Simulation summary

Crystal, Space group, Case, Theory, Volume [Å³/atom], experiment
TiMo2N2, P-3m1, no spin, r²SCAN, 11, -
LaO, R-3m, -, PBE, 25, -
Sr3Pb3Fe2O12, "R3, No. 146", -, r2SCAN+U, 14, -
SbAs3Te2S4, "P21, No. 4", -, r2SCAN+D4, 28, -
LaHfIr, P4/nmm, -, PBE, 25, -
CsTe, Pm-3m, -, PBE, 48, -
KMn3AsTe2, "Immm, No. 71", -, r²SCAN, 29, -
NbIrGe, "Pnma, No. 62", -, r²SCAN, 16, volume = 15.52 Å³/atom (diffraction)
ZrNbGe, "I4/mmm, No. 139", -, r²SCAN, 19, -
NaRa2IO6, "R-3m, No. 166", -, r²SCAN, 16, -
PtCuAl, Pnma, -, r²SCAN, 14, -
Zr2Pt3Al, "R-3m, No. 166", -, r²SCAN, 17, -
LiAl(CO3)2, P-31c, -, HSE06, 9, -
Na2Mn2Cl7, C2/m, -, r2SCANh, 24, -
Sc5B6C6, "P-31m, No. 162", -, PBE, 9, -
Bi2MgSe2S2, R-3m, -, HSE06+D3, 24, -
LiFeSi2O6, Cc, -, r2SCAN+U, 26, "LiFeSi2O6 (C2/c): volume = 10.42 Å³/atom (298 K, diffraction)"
Lu3FeOs5, "R-3m, No. 166", -, LDA, 16, -
NiMn(AsO4)F, "C2/c, No. 15", -, r2SCAN+U, 13, -
CuNi(TeO3)2, "P21/m, No. 11", -, HSE06, 12, -
Cu3AsSe4, "Pmn21, No. 31", -, r²SCAN, 21, -
RbNaIrO4, "Cm, No. 8", -, r²SCAN, 17, -
Ba2AgTa3O10, "C2/m, No. 12", -, r2SCAN+rVV10, 15, -
HfSeS, "R3m, No. 160", -, LDA, 23, -